Simulation summary

[HSE] Pb4GeS3Se2 [I4mm], on the lattice of Pb4SnS3Se2: theoretical min. direct gap = 1.041 eV
[r²SCAN+rVV10] Be₂Zn₃SSe₄ [No. 160], P = 4 GPa: average volume per atom = 19 Å3/atom
[optPBE-vdW] potassium aurate (KAuO₂) [No. 63]: average volume per atom = 19 Å3/atom [expt.: KAuO2 (Pmmm): volume 15.75 Å³/atom (diffraction)]
[mTASK] Ba₂Lu₂O₅ [No. 123]: orientationally averaged effective hole mass (harmonic average) = 1.520 m0
[GGA-PBEsol] η-Ti₃N₂, P = 10 GPa: theoretical electronic band gap = 0.0 eV
[PET-MAD-S 1.6 (machine-learned potential)] MgPbSn₂Te₄ [No. 10], biaxially strained by +3% in the (001) plane: average volume per atom = 33 Å3/atom
[HSE] Ba₂MgIn₃ [No. 8], biaxially strained by -0.75% in the (001) plane: theoretical electronic band gap = 0.0 eV
[HSE] Sc₂Mn₃Fe [No. 166] (remark: doubtful): average volume per atom = 19 Å3/atom
[LAK] RbBaSb [No. 194]: E_f = -0.9 eV atom⁻¹
[SevenNet-0 (machine-learned potential)] Pb2Nb2O7 [Cmc21]: average volume per atom = 15 Å3/atom
[PET-OMAD-S (machine-learned potential)] SrMg2InSn [I4mm] (remark: without LO-TO splitting): highest optical phonon frequency at Γ = 231 cm⁻¹
[r²SCAN+SOC] TiNbAl [No. 194]: average volume per atom = 17 Å3/atom
[MACE-MPA-0 (machine-learned potential)] Ir₂PdGa₃ [No. 123], under +4.5% shear between [100] and [001]: wavenumber of the lowest-lying optical phonon at the Brillouin zone centre (negative if imaginary) = 24.02 cm⁻¹
[r²SCAN+D3(BJ)] MgAlGaSnAs₄ [No. 82], P = 2 GPa: theoretical electronic band gap = 1.4 eV
[HSE] SrCaNi₂Si₂ [No. 99]: average volume per atom = 20 Å3/atom
[HISS] 4H-Ag [P63/mmc], -2.4% uniaxial strain along [11-20] (remark: without LO-TO splitting): highest optical phonon frequency at Γ = 152 cm⁻¹